| Compound | Symmetry | System | Method | Remark | Result | experiment |
|---|---|---|---|---|---|---|
| orthorhombic perovskite SZO | No. 62 | - | SevenNet-0 (machine-learned potential) | - | cell volume per atom 14.3 Å³ per atom | volume 13.79 Å³/atom (diffraction) |
| Al4BSb5 | No. 44 | - | r²SCAN | - | lattice parameter along the a axis 4.217 Å; b 21.26 Å; unit-cell edge length c 6.023 Å; crystallographic density Dx 4.474 g/cc; mean nearest-neighbor separation 2.524 Å | - |
| Ti4N | No. 65 | - | HSE | doubtful: it includes the strain energy of another functional's geometry | heat of formation -0.85 eV per atom | - |
| ordered Cs0.5Rb0.5Au | No. 123 | - | PET-OMAD-S (machine-learned potential) | - | G_VRH 8.50 GPa; E_Hill 21.68 GPa; elastic constant C11 24.88 GPa; elastic constant C12 11.81 GPa; elastic constant C13 12.27 GPa; elastic constant C33 22.46 GPa | - |
| LiNbPtHg | No. 216 | - | GGA-PBEsol | doubtful | ε∞ (isotropic average) 26.97; long-wavelength refractive index n∞ averaged over polarisation directions 5.193 | - |
| Mg3Ca | No. 221 | same cell size and shape as Mg3Y | WC | doubtful | mean Fermi speed 7.051 10⁵ m/s | - |
| Fe5W3 | No. 155 | - | HSE | - | polycrystalline shear wave velocity 2.374 km s⁻¹; Debye temperature ΘD from the average sound velocity 330.8 K | - |
| ordered Mg0.25Hg0.25Zn0.5Te | No. 82 | - | r²SCAN | - | electron effective mass m* 0.11 m_e | - |